ZnAs2O4 (P21/c): calculated and measured properties

### Highest zone-center phonon (calculated without LO-TO splitting)
| source | value | notes |
|---|---|---|
| expt. | 807 cm⁻¹ | monoclinic leiteite, single crystal, polarised Raman microscopy |
| r2SCAN+rVV10 | 803 cm⁻¹ | calculated |

### Density
| source | value | notes |
|---|---|---|
| expt. | 4.62 g/cm³ | leiteite, single crystal |
| r2SCAN+D4 | 4.66 g/cm³ | calculated |
| r2SCAN | 4.53 g/cm³ | calculated |
| r2SCAN+rVV10 | 4.7 g/cm³ | calculated |

### Volume
| source | value | notes |
|---|---|---|
| expt. | 14.33 Å³/atom | diffraction |
| r2SCAN+rVV10 | 14.1 Å³/atom | calculated |
| r2SCAN+D4 | 14.21 Å³/atom | calculated |
| r2SCAN | 14.62 Å³/atom | calculated |